DFT results

HSE06 run on alpha-tin in Fd-3m, no. 227 finished: volume = 35.1 Å^3/atom [observed: volume 34.19 Å³/atom (diffraction)]
rSCAN run on RhPt in Pmmn, no. 59 finished: volume = 14.5 Å^3/atom
HSE12s run on LaPt2Al in R-3m, no. 166 finished: volume = 20.8 Å^3/atom
PET-OMat-S+D3(BJ) (machine-learned potential) run on Cd3ZnSe4 in R3m, no. 160 finished: volume = 27.1 Å^3/atom
r2SCAN+D3(BJ) run on ZnHfN2 in I-42d, no. 122 finished: volume = 13.3 Å^3/atom
HSE06 run on HfSiP2 in Pm, no. 6 finished: volume = 16.5 Å^3/atom
MS2 run on CuAu-ordered GaAlN2 in P-4m2 finished: volume = 10.8 Å^3/atom
r2SCAN+D3(BJ) run on 1T-hafnium disulfide in P-3m1, no. 164 finished: volume = 22.4 Å^3/atom
r2SCAN run on Na4Be4As3P in Imm2, no. 44 finished: volume = 18.3 Å^3/atom
LDA run on InSbSe3 in Cmc2_1, no. 36 finished: volume = 25.5 Å^3/atom
HSE06 run on Mg6AlSn in P4/mmm, no. 123 finished: volume = 21.6 Å^3/atom
PBEsol run on L12 TiZn3 in Pm-3m, no. 221 finished: volume = 14.2 Å^3/atom [observed: volume 15.20 Å³/atom (diffraction)]
HSE06 run on LiMnBr4 in I-4, no. 82 finished: volume = 34.3 Å^3/atom
PET-OMAD-S+D3(BJ) (machine-learned potential) run on Ir2SnPb3 in Pn-3m, no. 224 finished: volume = 22.5 Å^3/atom
LDA run on GaB2P3 in P3m1, +0.8% biaxial strain in the (0001) plane finished: volume = 14.2 Å^3/atom
rVV10 run on Sn2HfS2Se4 in P3m1 finished: volume = 25.6 Å^3/atom